Computed values

GW (G₀W₀@r2SCAN) gives Li2O3Si (C2/m) a calculated band gap of 10.59 eV. r2SCAN+rVV10 gives the (1-10) surface plane of Br2Cl9Sb (P-1) a γ_surf of 0.12 J/m^2. r2SCAN+rVV10 gives Nb2MnH2 (P-3) (no spin) a mass density of 7.99 g/cm³, an energy of cohesion of 4.28 eV per atom and a DOS at EF of 0.735 per eV per atom. r²SCAN predicts that barium hafnium oxide (Ba2Hf7O16) (R-3) has a bulk modulus K of 197 GPa. r2SCAN+rVV10 gives Sb2Se3 (C2/m) a bulk modulus K of 28 GPa. Experimentally, Sb2Se3 (Pnma) has a bulk modulus of 32.7 GPa (powder, pressure-volume equation of state). r²SCAN gives tantalum hydride (Ta4H3) (I-43d) a volume per atom of 11.3 Å^3/atom. PBEsol predicts that ZrMoGa3 (C2) has a heat of formation of -0.37 eV per atom. r²SCAN gives GeIn2N4Zn (Pna2_1) a heat of formation of -0.20 eV per atom. r²SCAN predicts that AlB4C4Li (P6_3mc) has a bulk modulus K of 162 GPa. r²SCAN predicts that the (131) surface plane of thorium carbide (ThC) (C2/m) has a WF of 2.55 eV. r²SCAN gives thallium ytterbium zinc chloride (TlYbZnCl7) (Cm) (remark: the magnetic order is undecided) a max. atomic moment of 0.65 Bohr magnetons and a μ_0M_s of 0.00 T. r²SCAN gives MnFe5Pt2 intermetallic (P-4m2) a heat of formation of -0.20 eV per atom.